Calculations on TiWO<sub>4</sub> (#30) with HSE06 yield a calculated energy gap of 0.00 eV.
With HSE06, we obtain for the (100) surface of YNiO3 (Pnma) (8.2 Å film) a calculated energy gap of 1.19 eV.
Calculations on Nb<sub>2</sub>WTiC<sub>4</sub> (11-20) (#160) (6.2 Å film) with PBEsol yield a calculated energy gap of 0.00 eV.
With GW (G0W0@r2SCAN), we obtain for CdHg<sub>2</sub>S<sub>3</sub> (#119) a calculated energy gap of 0.64 eV.
With HSE06, we obtain for Hf<sub>3</sub>P (010) (#63) (10.2 Å film) a calculated energy gap of 0.00 eV.
With HSE06, we obtain for CrAl (#74) a calculated energy gap of 0.00 eV.
Experiment gives Mo2Se3Te (alloy, P63/mmc) an optical gap of 1.42 eV (1 layer, photoluminescence peak). With HISS+SOC, we obtain for an isolated sheet of Mo<sub>2</sub>Se<sub>3</sub>Te (#12) (2 layers) a calculated energy gap of 1.62 eV.
With PBEsol+DMFT, we obtain for Co<sub>3</sub>NiCu<sub>4</sub> (#42) a calculated energy gap of 0.00 eV.